Calculated properties

| Compound | Symmetry | Case | experiment | Functional | Result |
|---|---|---|---|---|---|
| cubic AlAsO<sub>4</sub> (aluminum arsenate) | Fd-3m, no. 227 | - | AlAsO4 (P3121): volume 13.61 Å³/atom (173 K, diffraction) | MACE-MPA-0 (machine-learned potential) | mean atomic volume 11.0 Å³/atom |
| tetragonal WRu<sub>2</sub>Ni | P4/mmm, no. 123 | under uniaxial strain of -2% in the [001] direction | - | DFT (r2SCAN) | mean atomic volume 13.2 Å³/atom |
| NaLiO2 | P63/mmc | - | - | DFT (r2SCAN) | E<sub>form</sub> -1.39 eV per atom |
| trigonal Fe<sub>2</sub>Si (diiron silicide) | P-3m1, no. 164 | ε<sub>biax</sub> = +1% in the (0001) plane, all other strains zero | - | PBEsol+SOC | electronic DOS in a window of about ±0.2 eV centered on the Fermi energy 0.603 states/eV per atom; largest on-site spin moment 2.538 μ_B; largest single-atom μ<sub>orb</sub> (magnitude) 0.045 μ_B |
| AlB2-type ZrB2 | P6/mmm | - | - | SOGGA | minimum optical phonon frequency ω<sub>min</sub> at the Γ point (imaginary modes negative) 469.3 1/cm |
| rhombohedral BiSc<sub>3</sub>S<sub>2</sub>Te<sub>4</sub> | R3m, no. 160 | - | - | rVV10 | electron effective mass 0.80 m_e |
| trigonal BaLaCu<sub>2</sub>As<sub>2</sub> | P-3m1, no. 164 | - | - | DFT (LDA) | mean atomic volume 21.8 Å³/atom |
| monoclinic Au<sub>2</sub>Al | C2/m, no. 12 | - | - | hybrid DFT (HSE06) | electronic DOS in a window of about ±0.2 eV centered on the Fermi energy 0.214 states/eV per atom |